r2SCAN+SOC run on CuSrTeF (No. 129), +1.2% [100] uniaxial strain finished: volume per atom = 20.8 Å³ per atom
N12 run on ordered Sr0.5Ca1.5Ag3Ge (No. 160) (remark: doubtful: it relaxed to a cell whose proportions differ from the given one's by over 8%) finished: density of states within about 0.4 eV of the Fermi energy = 0.541 states/eV per atom
LDA run on RhIrW2 (No. 123) finished: density of states within about 0.2 eV of the Fermi energy = 0.474 states/eV per atom, mean Fermi speed = 6.916 10⁵ m/s
PET-MAD-S 1.6 (machine-learned potential) run on ordered Hg0.25Zn0.75Se0.5Te0.5 (No. 156) finished: polycrystalline shear modulus in the Voigt-Reuss-Hill approximation = 21.37 GPa, E_VRH = 55.95 GPa, C11 = 75.22 GPa, C12 = 34.18 GPa, C13 = 30.62 GPa, C33 = 100.7 GPa
r2SCAN run on Cd2PbSeTe2 (No. 8), +0.75% [010] uniaxial strain finished: E_strained − E_unstrained = 0.194 meV atom⁻¹, applied uniaxial stress (σ > 0 for tension) = 0.226 GPa
HSE12 run on ordered In0.5Ga0.5S (No. 160), +0.5% [0001] uniaxial strain finished: calculated E_g^dir = 2.351 eV
PBEsol run on ZrCuAg (P4/nmm) finished: density of states within about 0.2 eV of the Fermi energy = 0.496 states/eV per atom, polycrystalline shear modulus in the Voigt-Reuss-Hill approximation = 46.81 GPa, E_VRH = 124.6 GPa, C11 = 156.2 GPa, C12 = 105.6 GPa, C13 = 105.1 GPa
r2SCAN run on Cu4Mo (No. 166) finished: min. optical phonon freq. at Γ (imag. as negative) = 68.81 cm^-1
PBEsol run on ZrMgN2 (No. 166) finished: min. optical phonon freq. at Γ (imag. as negative) = 169.2 cm^-1, lattice thermal conductivity (κ_xx + κ_yy + κ_zz)/3 at 300 K = 17.15 W/(m K), κ_L perpendicular to c at 300 K = 19.84 W/(m K), phonon thermal conductivity along the c-axis at 300 K = 11.77 W/(m K), lattice thermal conductivity (κ_xx + κ_yy + κ_zz)/3 at 300 K with one isotope per element = 17.83 W/(m K)
PBEsol run on AgPdSc (No. 63), [010], [100] shear strain component = +1.5% finished: calculated E_gap = 0.00 eV
mBJ run on Nb2InScO8 (No. 3) finished: calculated E_gap = 4.33 eV
LDA run on GaSeI (C2/m) finished: calculated E_gap = 0.87 eV
HISS run on hexagonal close-packed Al, -0.8% [0001] uniaxial strain finished: volume per atom = 16.1 Å³ per atom; vs experimental value: unstrained Al (Fm-3m): volume = 16.60 Å³/atom (diffraction)
revM11 run on AuCa2As (No. 225) finished: calculated E_gap = 3.79 eV
PBEsol run on AlNiRuMn (No. 216), +2.25% [001] uniaxial strain finished: min. optical phonon freq. at Γ (imag. as negative) = 193.8 cm^-1
PBEsol run on NbSn2 (I4/mcm) finished: enthalpy of formation = -0.17 eV atom⁻¹
MACE-MPA-0 (machine-learned potential) run on TiLa2SrO6 (No. 12) (remark: without LO-TO splitting) finished: highest phonon wavenumber at q = 0 (without LO–TO splitting) = 646 cm^-1
HSE06 run on NbMnSc2O7 (No. 8) (remark: doubtful) finished: average electron effective mass = 5.92 m_e
LDA run on tungstenite (WS2) (No. 194), -0.75% isotropic strain within the (0001) plane finished: calculated E_g^dir = 1.995 eV; vs experimental value: WS2 (P63/mmc): smallest direct gap = 1.97 eV (roughly, as the A exciton's energy, at an unstated temperature, by spectroscopic ellipsometry, on exfoliated multilayer flakes)
PBEsol run on RhAuO2 (No. 194) finished: θ_D from the mean sound velocity = 308.1 K
SCAN+rVV10 run on Co2WSi6 (C222) (remark: doubtful: it includes the strain energy of another functional's geometry) finished: enthalpy of formation = 0.00 eV atom⁻¹
r2SCAN run on BaCu4As2 (Cmmm), at 20 GPa finished: min. optical phonon freq. at Γ (imag. as negative) = 53.79 cm^-1
BLYP run on ZrBaN2 (No. 129), P = 8 GPa (remark: doubtful) finished: average electronic part of the relative permittivity = 7.425, mean long-wavelength refractive index = 2.725
PBEsol run on Sc2YLa5O12 (No. 1) finished: average electronic part of the relative permittivity = 4.436, mean long-wavelength refractive index = 2.106
rVV10 run on In2RaBr6 (No. 146) finished: polycrystalline shear modulus in the Voigt-Reuss-Hill approximation = 2.94 GPa, E_VRH = 8.02 GPa, C11 = 14.79 GPa, C12 = 7.05 GPa, C13 = 6.49 GPa
HSE06 run on BiPbCu (No. 216), P = 3 GPa finished: min. optical phonon freq. at Γ (imag. as negative) = 61.29 cm^-1
PBEsol run on Gd2B (No. 166) finished: C33 = 41.96 GPa, C44 = 14.86 GPa, maximum spin magnetic moment on a single atom = 7.089 Bohr magnetons
rVV10 run on Cu3Ge (No. 221) (remark: doubtful: it includes the strain energy of another functional's geometry) finished: enthalpy of formation = 0.08 eV atom⁻¹
HSE06 run on La2LuNi2 (Cmmm) finished: calculated E_gap = 0.00 eV
HISS run on Hf3C2 (R3m) finished: calculated E_gap = 0.00 eV
PBEsol run on ordered In0.25Ga0.75As0.5Sb0.5 (No. 160), -3% isotropic strain within the (11-20) plane (remark: without LO-TO splitting) finished: highest phonon wavenumber at q = 0 (without LO–TO splitting) = 264 cm^-1
WC run on ZnIrNb2 (No. 123) finished: density of states within about 0.2 eV of the Fermi energy = 0.783 states/eV per atom, mean Fermi speed = 4.434 10⁵ m/s